Calculated properties

crystal; symmetry; method; volume per atom [Å^3/atom]; measured
tetragonal Mg₂MnO₃; No. 139; r²SCAN; 9.9; -
monoclinic Hg₉Te; No. 4; GGA-PBEsol; 25.8; -
CsFe2Se3; Cmcm; r²SCAN; 29.0; -
monoclinic dimanganese trioxide; No. 15; r²SCAN; 10.2; Mn2O3 (Ia-3): volume = 10.45 Å³/atom (diffraction)